Task: estimate the DFT-PBEsol result for Cd4SSeTe2 [Amm2].
Answer: bulk modulus K 48 GPa

Q: What does HISS give for c-boron arsenide?
A: The calculated band gap is 2.15 eV.
Measurements on it find a band gap of 1.82 eV (cubic (zinc blende), single crystal, 300 K, UV-visible absorption).

Task: estimate the DFT-HSE06 result for the Cu-Sn compound Cu4Sn [I4/m, #87] (-0.8% (001) biaxial strain).
Answer: calculated band gap 0.00 eV

Task: estimate the DFT-PBEsol result for rubidium hydride (RbH) [P63/mmc, #194] (keeping the CsH lattice).
Answer: calculated band gap 2.65 eV
When unstrained RbH (Fm-3m) is measured, the band gap is 4.91 eV (powder, optical transmission).